Calculated properties

We ran DFT-PBE on Mg1 N2 Zn2 (space group P3̄m1) (remark: without LO-TO splitting) and found that its top zone-centre optical mode is 418 cm⁻¹.
When Co1 Pd3 Si8 (space group R3̄m) is calculated with PET-OMat-S (machine-learned potential) (remark: doubtful: it relaxed to a cell whose proportions differ from the given one's by over 8%; without LO-TO splitting), the top zone-centre optical mode is 369 cm⁻¹.
Measurements on unstrained Ge (Fd-3m) find a highest zone-centre phonon of 301 cm⁻¹ (Raman spectroscopy). When 4H-germanium (biaxial ε_∥ = +1.5%, (0001) plane) is calculated with CHGNet 0.3.0 (machine-learned potential) (remark: without LO-TO splitting), the top zone-centre optical mode is 201 cm⁻¹.
When CdZnGeO4 (space group Pmma) is calculated with DFT-PBE (remark: without LO-TO splitting), the top zone-centre optical mode is 727 cm⁻¹.
In experiments on unstrained BN (hexagonal, AA' stacking, P63/mmc), the highest zone-centre phonon is 1366 cm⁻¹ (Raman spectroscopy). When boron nitride (space group P6̄m2) (biaxial ε_∥ = -0.8%, (0001) plane) is calculated with GFN1-xTB (tight binding) (remark: without LO-TO splitting), the top zone-centre optical mode is 1303 cm⁻¹.
We ran PBE+D3(BJ) on Bi1 Sb1 Te2 (space group P3m1) (remark: without LO-TO splitting) and found that its top zone-centre optical mode is 159 cm⁻¹.
When Ga3 In1 Sb4 (space group Pm) is calculated with DFT-PBE (remark: without LO-TO splitting), the top zone-centre optical mode is 206 cm⁻¹.
When Al1 Br6 Cs2 Cu1 (space group P4/mmm) is calculated with PET-OMAD-S (machine-learned potential) (remark: without LO-TO splitting), the top zone-centre optical mode is 346 cm⁻¹.
When B1 In1 N1 Sb1 (space group R3m) is calculated with PET-MAD-S 1.6 (machine-learned potential) (remark: without LO-TO splitting), the top zone-centre optical mode is 916 cm⁻¹.
We ran DFT-PBE on Al3As2Sb (space group I-4m2) (remark: without LO-TO splitting) and found that its top zone-centre optical mode is 360 cm⁻¹.
We ran DFT-PBEsol on C15 TiCo₂ (remark: without LO-TO splitting) and found that its top zone-centre optical mode is 392 cm⁻¹.
We ran PET-OMat-S (machine-learned potential) on Si9 Sn1 (space group I4̄) (remark: without LO-TO splitting) and found that its top zone-centre optical mode is 492 cm⁻¹.
When As1 Ga2 P1 (space group C2) (at the lattice parameters of In₂PAs) is calculated with GFN1-xTB (tight binding) (remark: without LO-TO splitting), the top zone-centre optical mode is 254 cm⁻¹.
When Co3 Cu1 Ni3 Pt1 (space group P4̄m2) is calculated with MACE-MPA-0 (machine-learned potential) (remark: without LO-TO splitting), the top zone-centre optical mode is 246 cm⁻¹.
Experiment gives Sb2SeTe2 (R-3m) a highest zone-centre phonon of 168 cm⁻¹ (rhombohedral tetradymite-type, 300 K, polarised micro-Raman). When tetradymite-type Sb2SeTe2 (space group R-3m) is calculated with PET-MAD-S 1.6+D3(BJ) (machine-learned potential) (remark: without LO-TO splitting), the top zone-centre optical mode is 185 cm⁻¹.
When hexagonal trirubidium antimonide (space group P6₃/mmc) is calculated with revPBE+D3 (remark: without LO-TO splitting), the top zone-centre optical mode is 91 cm⁻¹.